Simulation summary

As measured, BaSi2 (P-3m1) has a volume of 25.20 Å³/atom (diffraction). trigonal BaSi2 was studied in r2SCAN+D3(BJ), where its V/N equals 25 Å^3/atom.